- γ-TiCu [P4/nmm]: revPBE formation enthalpy -0.13 eV atom⁻¹ [measured: formation enthalpy = -22.25 kJ/mol (calorimetry)]
- GePSe3 [C2/m]: WC (remark: doubtful: it includes the strain energy of another functional's geometry) formation enthalpy -0.15 eV atom⁻¹